Calculated properties

* trigonal AlRhSr (P3m1): r2SCAN meta-GGA V/N 27.1 Å³/atom
* AgCo2InTe6 (P1): r²SCAN+rVV10 V/N 26.6 Å³/atom
* B1 lanthanum phosphide, without spin polarization: r2SCAN meta-GGA V/N 28.0 Å³/atom [experiment: LaP (Fm-3m): volume = 27.18 Å³/atom (diffraction)]
* HfNbSi2 (P21/c), no spin: r2SCAN meta-GGA V/N 16.4 Å³/atom
* orthorhombic ZnAgBaO$_3$ (Cmcm): r2SCAN meta-GGA V/N 16.4 Å³/atom
* BiSc2Se5 (C2/m): r²SCAN+rVV10 V/N 26.2 Å³/atom
* rhombohedral Re$_3$Si (R$\bar{3}$c): r2SCAN meta-GGA V/N 14.7 Å³/atom
* AgTaSb2Te6 (P-1): r²SCAN+rVV10 V/N 29.9 Å³/atom
* monoclinic BiSrTl$_3$Te$_4$ (Cm): r²SCAN+rVV10 V/N 37.4 Å³/atom
* RuTa2O7 (Pmmm): r²SCAN+rVV10 V/N 12.6 Å³/atom
* Ba3LaGaIr2O12 (R3m): r2SCAN meta-GGA V/N 13.0 Å³/atom
* tetragonal BeAgLiSiS$_4$ (I$\bar{4}$): r²SCANh V/N 18.4 Å³/atom